Calculated properties

* Cu2GaAlTe4 in I-42m: r²SCAN+rVV10 (remark: without LO-TO splitting) top optical phonon 326 cm⁻¹
* MnFeSi in P-62m, no. 189: r²SCAN (remark: without LO-TO splitting) top optical phonon 421 cm⁻¹
* ordered W0.875Mo0.125Se2 in P-6m2, no. 187: r²SCAN+rVV10 (remark: without LO-TO splitting) top optical phonon 333 cm⁻¹
* C8H16Ba2O14 in P-1: r²SCAN+rVV10 (remark: without LO-TO splitting) top optical phonon 3577 cm⁻¹
* Rb2LaNb2O7Cl in P4/mmm, no. 123: r²SCAN (remark: without LO-TO splitting) top optical phonon 930 cm⁻¹
* ordered GaAs0.875P0.125 in F-43m, no. 216: r²SCAN (remark: without LO-TO splitting) top optical phonon 336 cm⁻¹
* Sr4RhO6 in R-3c, no. 167: r²SCAN (remark: without LO-TO splitting) top optical phonon 556 cm⁻¹
* Ba5P2OS in Cmc21, no. 36: r²SCAN+rVV10 (remark: without LO-TO splitting) top optical phonon 377 cm⁻¹
* CuO (cupric oxide) in I4/m, no. 87: r²SCAN (remark: without LO-TO splitting) top optical phonon 572 cm⁻¹ [observed: CuO (monoclinic (tenorite), C2/c): highest zone-centre phonon 625 cm⁻¹ (powder, 300 K, Raman spectroscopy)]
* C2H4AgN5O5 in Cc: r²SCAN+rVV10 (remark: without LO-TO splitting) top optical phonon 3455 cm⁻¹
* ordered InSb0.5As0.5 in I-42d, no. 122: r²SCAN+rVV10 (remark: without LO-TO splitting) top optical phonon 216 cm⁻¹
* Sr2Ta2O7 in Cmcm: r²SCAN (remark: has imaginary modes; without LO-TO splitting) top optical phonon 878 cm⁻¹
* BaZn(CN2)2 in Pbca, no. 61: r²SCAN (remark: without LO-TO splitting) top optical phonon 2120 cm⁻¹
* SrNi2Fe(PO4)3 in Imma, no. 74: r²SCAN+U (remark: without LO-TO splitting) top optical phonon 1115 cm⁻¹
* Ag2CuPS4 in I-4, no. 82: r²SCAN (remark: without LO-TO splitting) top optical phonon 479 cm⁻¹
* C10H6CuN4NiS4 in P42/mmc, no. 131: r²SCAN+U+rVV10 (remark: without LO-TO splitting) top optical phonon 3480 cm⁻¹